Simulation summary

| Formula | Symmetry | Case | Theory | Remark | Result | experimental value |
|---|---|---|---|---|---|---|
| Pb3Si | P3m1 | - | DFT (PBEsol) | - | atomic volume 36.8 Å^3/atom | - |
| AlB3N4 | Pmm2 | external pressure of 6 GPa | GFN1-xTB (tight binding) | - | conduction-band effective mass 1.88 m0 | - |
| Al3Zr2Sc2 | P6/mmm | - | DFT (PBEsol) | - | electronic density of states near the Fermi level (within about 0.2 eV) 0.818 states/eV per atom | - |
| Ge2SSe | P2_1/m | -1.5% strain applied along the [010] axis | GW (G₀W₀@PBE) | - | computed Eg (direct) 1.333 eV | unstrained Ge2SSe (alloy, Pnma): smallest direct gap = 1.38 eV (polarised absorption and photoreflectance) |
| Ni3PdGe2Si2 | Pm | -1.5% (001) biaxial strain | DFT (PBEsol) | - | a-axis lattice constant 5.273 angstrom; lattice parameter b 3.351 angstrom; cell parameter along the c axis 5.890 angstrom; D_calc 7.722 g/cm³; average nearest-neighbour interatomic distance 2.321 angstrom; distance from silicon to the closest atom in its first coordination shell 2.226 angstrom | - |
| V2Ca3O5F2 | I4/mmm | - | PBE+U | - | atomic volume 13.0 Å^3/atom | - |
| SnCSi | C2/m | - | DFT (LDA) | - | lowest zone-center optical phonon frequency (negative if imaginary) 116.5 1/cm | - |
| B2 RuZr | Pm-3m | - | DFT (r2SCAN) | - | electronic density of states near the Fermi level (within about 0.2 eV) 0.253 states/eV per atom; Voigt–Reuss–Hill shear modulus 89.99 GPa; modulus of elasticity (Hill average) 233.7 GPa; elastic stiffness coefficient c11 365.3 GPa; elastic stiffness coefficient c12 107.1 GPa; elastic stiffness coefficient c44 70.43 GPa | - |
| SrEuO2 | P4/mmm | - | PET-OMat-S (machine-learned potential) | - | energy difference ΔE with respect to the P2/m ordered configuration 5.754 meV per atom | - |
| W2SSe3 | Pmn2_1 | - | rev-vdW-DF2 | - | atomic volume 20.0 Å^3/atom | - |
| Hf2MoNbN4 | P-6m2 | - | PET-MAD-S 1.6 (machine-learned potential) | without LO-TO splitting | highest-frequency Γ mode without LO–TO splitting 669 1/cm | - |
| TiTaGe2 | Pmm2 | +2% biaxial strain in the (100) plane, other dimensions held | DFT (PBEsol) | - | average nearest-neighbour interatomic distance 2.754 angstrom; distance from germanium to the closest atom in its first coordination shell 2.748 angstrom; longest Ge bond length in the first coordination shell 3.064 angstrom | - |
| VTaSc2O8 | I-4 | -3% biaxial strain in (001), no Poisson relaxation | B3LYP | - | computed energy gap 4.29 eV | - |
| Mo7WN8 | P-6m2 | -3% strain applied along the [1-100] axis | MACE-MPA-0 (machine-learned potential) | - | total energy per atom referenced to zero strain 15.78 meV per atom; uniaxial stress (tension positive) -17.12 GPa | - |
| InGaAlAs3 | P3m1 | -1.5% biaxial strain in the (0001) plane | B3LYP | - | computed Eg (direct) 1.006 eV | - |
| InMg5 | R32 | - | DFT (r2SCAN) | - | computed energy gap 0.00 eV | - |
| MoHfSe4 | P2/m | using the HfVSe4 cell parameters | PBE+D3(BJ) | - | magnetization M 0.05 μ_B/atom | - |
| GeP | - | sheet, -1.2% biaxial strain in its plane | DFT (PBEsol) | doubtful | harmonic average of the effective mass of holes over crystal directions 0.338 m0 | - |
| SrBaCl4 | P4/mmm | - | PET-MAD-S 1.6 (machine-learned potential) | - | compression modulus 35 GPa | - |
| RuNb | Cmmm | - | PBE+rVV10L | doubtful: it includes the strain energy of another functional's geometry | relative energy vs. the P4/mmm polymorph 121.4 meV per atom | - |
| Pt2ZnAg | P4/mmm | -3% biaxial strain in the (001) plane, other dimensions held | MACE-MPA-0 (machine-learned potential) | without LO-TO splitting | highest-frequency Γ mode without LO–TO splitting 213 1/cm | - |
| InSe | - | sheet, +2.4% uniaxial strain in its plane, at right angles to a shortest lattice vector, other dimensions held | DFT (PBE) | - | conduction band minimum below the vacuum level 4.64 eV | - |
| Ga5P2As2Sb | I-4m2 | +1.2% biaxial strain in the (001) plane | PET-OMAD-S (machine-learned potential) | - | atomic volume 22.9 Å^3/atom | - |
| Al8P3As5 | Pm | -3.6% strain applied along the [001] axis | HSE06@PBE | - | computed energy gap 1.72 eV | - |